First-principles data

## AuPb4 in Ccce, started as Aea2
GGA-PBEsol results
theoretical density: 12.07 g cm⁻³
⟨d<sub>NN</sub>⟩: 2.936 Å
cell parameter a: 6.901 Å
b: 12.08 Å
unit-cell edge length c: 6.775 Å
shortest Au–X distance (X any atom): 2.936 Å

## HfSn3O8 in Pm
GGA-PBE results
theoretical density: 4.883 g cm⁻³
⟨d<sub>NN</sub>⟩: 1.996 Å
cell parameter a: 5.923 Å
b: 3.995 Å
unit-cell edge length c: 9.522 Å
β angle of the conventional unit cell: 90.54 °

## tetragonal rutile SnO<sub>2</sub>
GGA-PBEsol results
theoretical density: 6.885 g cm⁻³
⟨d<sub>NN</sub>⟩: 2.062 Å
cell parameter a: 4.762 Å
unit-cell edge length c: 3.206 Å
Sn-site bond length averaged over the 6 nearest neighbours: 2.065 Å
observed: density = 6.99 g/cm³ (cassiterite, gem-quality mineral), a = 4.736, c = 3.185 Å (rutile)

## Ru<sub>11</sub>Rh in Pmm2
GGA-PBE results
theoretical density: 12.21 g cm⁻³
⟨d<sub>NN</sub>⟩: 2.649 Å
cell parameter a: 2.719 Å
b: 12.89 Å
unit-cell edge length c: 4.716 Å
Rh-site bond length averaged over the 12 nearest neighbours: 2.699 Å

## wurtzite InAs in P63mc
GGA-PBEsol results
remark: doubtful
theoretical density: 5.616 g cm⁻³
observed: InAs (sphalerite, F-43m): density = 5.66 g/cm³

## Ca<sub>3</sub>Ag<sub>3</sub>AsP<sub>2</sub> in P-62c
r²SCAN results
theoretical density: 5.253 g cm⁻³
⟨d<sub>NN</sub>⟩: 2.770 Å
cell parameter a: 7.095 Å
unit-cell edge length c: 8.422 Å

## cubic double perovskite Sr<sub>2</sub>CrReO<sub>6</sub>, (110) plane strained biaxially by +1.2%
GGA-PBEsol results
remark: doubtful
theoretical density: 7.239 g cm⁻³
⟨d<sub>NN</sub>⟩: 2.079 Å
minimum first-shell distance around Cr: 1.910 Å
longest Cr bond length in the first coordination shell: 1.938 Å
(110) out-of-plane strain: -1.090 %

## Bi3SbTe6 in C2/m
PBE+D3(BJ) results
theoretical density: 7.599 g cm⁻³
⟨d<sub>NN</sub>⟩: 3.056 Å
cell parameter a: 15.10 Å
b: 8.713 Å
unit-cell edge length c: 11.25 Å
β angle of the conventional unit cell: 116.6 °

## NaPSe<sub>2</sub> in C2/m
r²SCAN results
theoretical density: 3.319 g cm⁻³
⟨d<sub>NN</sub>⟩: 2.443 Å
cell parameter a: 8.534 Å
b: 8.378 Å
unit-cell edge length c: 6.005 Å
β angle of the conventional unit cell: 98.95 °

## rock salt CsBr
GGA-PBEsol results
theoretical density: 3.804 g cm⁻³
⟨d<sub>NN</sub>⟩: 3.595 Å
cell parameter a: 7.189 Å
Cs-site bond length averaged over the 6 nearest neighbours: 3.595 Å
observed: a = 7.23 Å (β, rock-salt); CsBr (cubic, Pm-3m): density = 4.433 g/cm³

## tetragonal BaNi<sub>2</sub>As<sub>2</sub> in I4/mmm
GGA-PBE results
theoretical density: 6.597 g cm⁻³
⟨d<sub>NN</sub>⟩: 2.582 Å
cell parameter a: 4.139 Å
unit-cell edge length c: 11.89 Å
Ba-site bond length averaged over the 16 nearest neighbours: 3.536 Å
observed: a = 4.142 Å

## GaB<sub>5</sub>N<sub>3</sub>P<sub>3</sub> in P-6m2
rev-vdW-DF2 results
theoretical density: 2.708 g cm⁻³
⟨d<sub>NN</sub>⟩: 1.752 Å
cell parameter a: 3.033 Å
unit-cell edge length c: 19.92 Å
Ga-site bond length averaged over the 3 nearest neighbours: 1.751 Å

## MnP-type PdGe
GGA-PBEsol results
theoretical density: 9.387 g cm⁻³
⟨d<sub>NN</sub>⟩: 2.484 Å
cell parameter a: 5.711 Å
b: 3.579 Å
unit-cell edge length c: 6.198 Å
Pd-site bond length averaged over the 10 nearest neighbours: 2.720 Å
observed: a = 5.8, b = 3.5 Å (powder, X-ray diffraction, on the paper's own axes)

## InLaNb<sub>2</sub>O<sub>7</sub> in I-4m2
GGA-PBEsol results
theoretical density: 5.256 g cm⁻³
⟨d<sub>NN</sub>⟩: 2.055 Å
cell parameter a: 3.885 Å
unit-cell edge length c: 23.09 Å
In-site bond length averaged over the 4 nearest neighbours: 2.616 Å

## L12 AuAg<sub>3</sub> in Pm-3m
GGA-PBEsol results
theoretical density: 12.97 g cm⁻³
⟨d<sub>NN</sub>⟩: 2.867 Å
cell parameter a: 4.055 Å
Au-site bond length averaged over the 12 nearest neighbours: 2.867 Å

## In2Al4N5As in P3m1
rev-vdW-DF2 results
theoretical density: 4.767 g cm⁻³
⟨d<sub>NN</sub>⟩: 2.001 Å
cell parameter a: 3.170 Å
unit-cell edge length c: 19.31 Å
mean first-shell distance at the As site: 2.546 Å

## SiSI<sub>2</sub> in C2/m
rev-vdW-DF2 results
theoretical density: 4.075 g cm⁻³
⟨d<sub>NN</sub>⟩: 2.427 Å
b: 3.593 Å
β angle of the conventional unit cell: 120.7 °
mean first-shell distance at the S site: 2.075 Å

## InAlSbAs in Pmm2
GGA-PBEsol results
theoretical density: 4.944 g cm⁻³
⟨d<sub>NN</sub>⟩: 2.581 Å
cell parameter a: 4.296 Å
b: 4.338 Å
unit-cell edge length c: 6.101 Å
Sb-site bond length averaged over the 4 nearest neighbours: 2.710 Å

## SnGe3S4 in C2/m
r²SCAN results
theoretical density: 4.569 g cm⁻³
⟨d<sub>NN</sub>⟩: 2.595 Å
cell parameter a: 12.87 Å
b: 3.878 Å
unit-cell edge length c: 6.888 Å
β angle of the conventional unit cell: 100.6 °

## tetragonal PbVO<sub>3</sub>, magnetic moments reversed on every other (110) plane
PBE+D3(BJ) results
theoretical density: 7.455 g cm⁻³
⟨d<sub>NN</sub>⟩: 1.942 Å

## AlBiFe2O6 in C2/m
GGA-PBEsol results
remark: not the ground state
theoretical density: 6.074 g cm⁻³
⟨d<sub>NN</sub>⟩: 1.827 Å
cell parameter a: 6.791 Å
b: 6.056 Å
unit-cell edge length c: 6.759 Å
β angle of the conventional unit cell: 119.2 °

## Sr2MgSn2O7 in P-421m
r²SCAN results
theoretical density: 4.564 g cm⁻³
⟨d<sub>NN</sub>⟩: 2.044 Å
cell parameter a: 8.430 Å
unit-cell edge length c: 5.620 Å
Sn-site bond length averaged over the 4 nearest neighbours: 1.958 Å

## PbHgTe<sub>2</sub> in R-3m
GGA-PBE results
theoretical density: 8.629 g cm⁻³
⟨d<sub>NN</sub>⟩: 3.142 Å
cell parameter a: 4.503 Å
unit-cell edge length c: 21.79 Å
Hg-site bond length averaged over the 6 nearest neighbours: 3.112 Å

## TaGeC2 in P63mc
GGA-PBE results
theoretical density: 8.574 g cm⁻³
⟨d<sub>NN</sub>⟩: 2.043 Å
cell parameter a: 3.301 Å
unit-cell edge length c: 11.39 Å
Ge-site bond length averaged over the 4 nearest neighbours: 2.033 Å